SevenNet-0 (machine-learned potential) run on ordered Zr₀.₂₅Hf₀.₇₅O₂ (space group P2/m) finished: V/N = 12.9 Å³ per atom
r²SCAN run on YAgGe (space group P6̄2m), -2% uniaxial strain along [11-20] finished: V/N = 20.4 Å³ per atom
LDA run on Pb₃SnSeTe₃ (space group P4/mmm), +0.5% uniaxial strain along [110] finished: V/N = 30.6 Å³ per atom
GFN1-xTB (tight binding) run on ordered Si₀.₅Sn₀.₅ (space group R3m) finished: V/N = 27.3 Å³ per atom
EAM (force field) run on PtCo₂Al₆ (space group P4/mmm), at 4 GPa finished: V/N = 16.3 Å³ per atom
PET-OMAD-S (machine-learned potential) run on ordered NiSi₀.₂₅Ge₀.₇₅ (space group Pm), -2.4% biaxial strain in the (100) plane finished: V/N = 12.5 Å³ per atom
r²SCAN run on Sc₂InAl₃N₆ (space group Cm) finished: V/N = 10.2 Å³ per atom
PBE run on HfZrTi₂N₄ (space group Fmmm) finished: V/N = 10.9 Å³ per atom
PET-OMat-S (machine-learned potential) run on ordered Ti₀.₅Zr₀.₅N (space group P6̄m2) finished: V/N = 10.9 Å³ per atom
PET-MAD-S 1.6 (machine-learned potential) run on marcasite-type CuSe₂ finished: V/N = 19.6 Å³ per atom [experimental value: volume = 19.43 Å³/atom (diffraction)]
PBE run on tetragonal PbTiO3 (space group P4mm) finished: V/N = 14.1 Å³ per atom [experimental value: volume = 12.63 Å³/atom (diffraction)]
MACE-MPA-0 (machine-learned potential) run on SiO₂ (space group I4₁/amd) finished: V/N = 8.9 Å³ per atom [experimental value: SiO2 (P3221): volume = 12.56 Å³/atom (diffraction)]
vdW-DF-C09 run on NaSr₂SiI (space group P4mm) finished: V/N = 40.1 Å³ per atom
PBE run on InGaAsP (space group Pmm2) finished: V/N = 25.0 Å³ per atom
PBE run on LiAu₂SbI₆ (space group P4/m) finished: V/N = 38.5 Å³ per atom
r²SCAN run on RbSnBr₃ (space group Pm3̄m), at 2 GPa finished: V/N = 35.9 Å³ per atom